Calculated properties

## TiVO4 in I-4m2
PBE results
lattice constant a: 3.771 Å
lattice constant c: 9.575 Å
density: 3.970 g/cm³
mean distance to the nearest neighbour: 1.929 Å

## trigonal tellurium
PBE+D3(BJ) results
lattice constant a: 4.310 Å
lattice constant c: 5.975 Å
density: 6.614 g/cm³
mean distance to the nearest neighbour: 2.917 Å
expt.: a = 4.456, c = 5.927 Å (A8, 298 K), density 6.25 g/cm³ (metallic, 293 K)

## Cr₃Ni₉Al₄ in P4/mmm, no. 123
PBE results
lattice constant a: 5.459 Å
lattice constant c: 6.390 Å

## Ti₂NbN₃ in Immm, no. 71, under biaxial strain of +0.75% in the (001) plane
r²SCAN results
lattice constant a: 3.051 Å
lattice constant b: 4.336 Å
lattice constant c: 9.106 Å
density: 6.359 g/cm³
mean distance to the nearest neighbour: 2.127 Å
shortest distance from Nb to its first shell of neighbours: 2.168 Å

## HfTiSe4 in Cmmm, +3% uniaxial strain along [100]
r²SCAN results
lattice constant a: 9.099 Å
lattice constant b: 8.946 Å
lattice constant c: 3.664 Å
density: 6.037 g/cm³
mean distance to the nearest neighbour: 2.560 Å
shortest distance from Hf to its first shell of neighbours: 2.587 Å

## beta-tin Si in I41/amd, +3% uniaxial strain along [110]
PBEsol results
lattice constant a: 4.834 Å
lattice constant c: 2.604 Å
density: 3.068 g/cm³
mean distance to the nearest neighbour: 2.503 Å
shortest distance from Si to its first shell of neighbours: 2.503 Å
longest distance from Si to its first shell of neighbours: 2.604 Å
expt.: unstrained Si (Fd-3m): density 2.3296 g/cm³ (near STP)

## L11 NiCu in R3̄m, no. 166, under biaxial strain of -1% in the (0001) plane
PBEsol results
lattice constant a: 2.449 Å
lattice constant c: 12.28 Å
density: 9.551 g/cm³
mean distance to the nearest neighbour: 2.449 Å
shortest distance from Cu to its first shell of neighbours: 2.449 Å
longest distance from Cu to its first shell of neighbours: 2.487 Å

## CrVO₃ in R32, no. 155, under biaxial strain of -1% in the (0001) plane
PBE results
lattice constant a: 4.874 Å
lattice constant c: 14.24 Å
density: 5.132 g/cm³
mean distance to the nearest neighbour: 1.962 Å
shortest distance from O to its first shell of neighbours: 1.960 Å
longest distance from O to its first shell of neighbours: 2.045 Å

## NaAg₄Sb₂ in R3̄m, no. 166
PBE results
lattice constant a: 4.730 Å
lattice constant c: 25.28 Å
density: 7.098 g/cm³
mean distance to the nearest neighbour: 2.912 Å

## TaVS₅ in Pm, no. 6
PBE results
lattice constant a: 4.637 Å
lattice constant b: 4.446 Å
lattice constant c: 7.626 Å
density: 4.166 g/cm³
mean distance to the nearest neighbour: 2.330 Å
β of the conventional cell: 96.09 °

## AuSn₈Sb in C222, no. 21
r²SCAN results
lattice constant a: 6.507 Å
lattice constant b: 12.59 Å
lattice constant c: 6.735 Å
density: 7.637 g/cm³
mean distance to the nearest neighbour: 2.931 Å

## V₆Fe₄Al₂B in Fd3̄m, no. 227
PBE results
lattice constant a: 10.82 Å

## BeAl in P6̄m2, no. 187
LDA results
lattice constant a: 2.692 Å
lattice constant c: 3.940 Å
density: 2.417 g/cm³
mean distance to the nearest neighbour: 2.509 Å
shortest distance from Be to its first shell of neighbours: 2.509 Å
longest distance from Be to its first shell of neighbours: 2.692 Å

## ordered InP₀.₄As₀.₆ in R3m, no. 160, under biaxial strain of +0.75% in the (112̄0) plane
PBEsol results
lattice constant a: 4.266 Å
lattice constant c: 52.38 Å
density: 5.227 g/cm³
mean distance to the nearest neighbour: 2.590 Å
shortest distance from P to its first shell of neighbours: 2.561 Å
longest distance from P to its first shell of neighbours: 2.592 Å

## CdI2-type hafnium diselenide, under biaxial strain of -1.5% in the (0001) plane
PBE+D3(BJ) results
lattice constant a: 3.659 Å
lattice constant c: 6.100 Å
density: 7.897 g/cm³
mean distance to the nearest neighbour: 2.658 Å
shortest distance from Hf to its first shell of neighbours: 2.658 Å
longest distance from Hf to its first shell of neighbours: 2.658 Å
expt.: unstrained HfSe2 (P-3m1): density 7.46 g/cm³; unstrained HfSe2 (octahedral coordination, P-3m1): a = 3.748, c = 6.159 Å

## copper diselenite (CuSe₂O₅) in C2/c, no. 15
r2SCAN+D3(BJ) results
remark: not the ground state
lattice constant a: 12.26 Å
lattice constant b: 4.907 Å
lattice constant c: 7.794 Å
density: 4.621 g/cm³
mean distance to the nearest neighbour: 1.732 Å
β of the conventional cell: 112.5 °
expt.: a = 12.3 Å (monoclinic, single crystal, 6 K, single-crystal neutron diffraction, on the paper's own axes)

## Li₃CuB₄C₄ in P2/m, no. 10, +1.5% [001] uniaxial strain
PBE results
lattice constant a: 4.771 Å
lattice constant b: 2.764 Å
lattice constant c: 7.579 Å
density: 2.988 g/cm³
mean distance to the nearest neighbour: 1.800 Å
shortest distance from B to its first shell of neighbours: 1.588 Å

## CoAu₂AgSn₄ in P2/m, no. 10, -1% [010] uniaxial strain
PBEsol results
lattice constant a: 5.422 Å
lattice constant b: 4.112 Å
lattice constant c: 7.391 Å
density: 10.44 g/cm³
mean distance to the nearest neighbour: 2.652 Å
shortest distance from Ag to its first shell of neighbours: 2.711 Å

## Li₂Fe₂B₂O₇ in P3̄1c, no. 163
PBE+U results
lattice constant a: 4.916 Å
lattice constant c: 14.46 Å

## GeSi₅C₅Sn in P3, no. 143
PBE results
lattice constant a: 5.709 Å
lattice constant c: 5.451 Å
density: 4.229 g/cm³
mean distance to the nearest neighbour: 1.974 Å

## iron(II) selenide (FeSe), 2D sheet
PBEsol results
remark: doubtful
lattice constant a: 3.619 Å
mean distance to the nearest neighbour: 2.277 Å
height between the outermost atoms: 2.764 Å
shortest distance from Fe to its first shell of neighbours: 2.277 Å
longest distance from Fe to its first shell of neighbours: 2.559 Å

## MgRuSn4 in I4/mcm, -2.4% biaxial strain in the (001) plane
PBE results
lattice constant a: 6.686 Å
lattice constant c: 11.55 Å
density: 7.720 g/cm³
mean distance to the nearest neighbour: 2.840 Å
shortest distance from Ru to its first shell of neighbours: 2.831 Å
longest distance from Ru to its first shell of neighbours: 2.888 Å
expt.: unstrained MgRuSn4 (I4/mcm): a = 6.747, c = 11.181 Å (diffraction)

## Ba2HfPbO6 in P4/mmm, +0.75% biaxial strain in the (001) plane
PBEsol results
lattice constant a: 4.242 Å
lattice constant c: 8.369 Å
density: 8.338 g/cm³
mean distance to the nearest neighbour: 2.262 Å
shortest distance from Ba to its first shell of neighbours: 2.963 Å
longest distance from Ba to its first shell of neighbours: 3.000 Å

## ordered Ge₁.₅Si₁.₅N₄ in R3̄m, no. 166
PBE results
lattice constant a: 5.677 Å
lattice constant c: 13.99 Å
density: 5.284 g/cm³
mean distance to the nearest neighbour: 1.901 Å

## Ga2Al2NP3 in Pm
PBE results
lattice constant a: 6.430 Å
lattice constant b: 3.744 Å
lattice constant c: 6.452 Å
density: 3.400 g/cm³
mean distance to the nearest neighbour: 2.169 Å
β of the conventional cell: 109.2 °

## IrNiCu4Ga4 in P4mm, -1.5% uniaxial strain along [001]
PBEsol results
lattice constant a: 3.060 Å
lattice constant c: 13.69 Å
density: 10.16 g/cm³
mean distance to the nearest neighbour: 2.533 Å
shortest distance from Ga to its first shell of neighbours: 2.498 Å
longest distance from Ga to its first shell of neighbours: 3.060 Å

## HfZrTiO₆ in Imm2, no. 44
r²SCAN results
lattice constant a: 3.540 Å
lattice constant b: 4.982 Å
lattice constant c: 10.52 Å
density: 7.404 g/cm³
mean distance to the nearest neighbour: 2.122 Å

## CrFe₂BAs in Cmcm, no. 63
PBE results
lattice constant a: 3.149 Å
lattice constant b: 9.391 Å
lattice constant c: 7.795 Å

## SrRuO3 in I4/mcm
PBEsol results
lattice constant a: 5.481 Å
lattice constant c: 7.905 Å
density: 6.619 g/cm³
mean distance to the nearest neighbour: 2.084 Å
shortest distance from Ru to another atom: 1.972 Å
expt.: SrRuO3 (orthorhombic, Pnma): density 6.484 g/cm³

## ordered TiPtGe₀.₆Si₀.₄ in R3m, no. 160, under biaxial strain of +2.4% in the (0001) plane
PBEsol results
lattice constant a: 4.261 Å
lattice constant c: 50.12 Å
density: 9.411 g/cm³
mean distance to the nearest neighbour: 2.527 Å
shortest distance from Ti to its first shell of neighbours: 2.497 Å
longest distance from Ti to its first shell of neighbours: 2.596 Å

## wurtzite zinc sulphide in P6₃mc, no. 186, under biaxial strain of -1% in the (0001) plane
r²SCAN results
lattice constant a: 3.765 Å
lattice constant c: 6.279 Å
density: 4.197 g/cm³
mean distance to the nearest neighbour: 2.320 Å
shortest distance from Zn to its first shell of neighbours: 2.320 Å
longest distance from Zn to its first shell of neighbours: 2.330 Å
expt.: unstrained ZnS (wurtzite 2H, P63mc): density 4.09 g/cm³ (X-ray density); unstrained ZnS (wurtzite, P63mc): a = 3.84, c = 6.28 Å

## ordered Cd₀.₂₅Zn₀.₇₅Se₀.₁₂₅S₀.₆₂₅Te₀.₂₅ in Cmm2, no. 35, under biaxial strain of +1% in the (001) plane
PBE results
lattice constant a: 8.247 Å
lattice constant b: 8.273 Å
lattice constant c: 11.45 Å
density: 4.724 g/cm³
mean distance to the nearest neighbour: 2.462 Å
shortest distance from Cd to its first shell of neighbours: 2.571 Å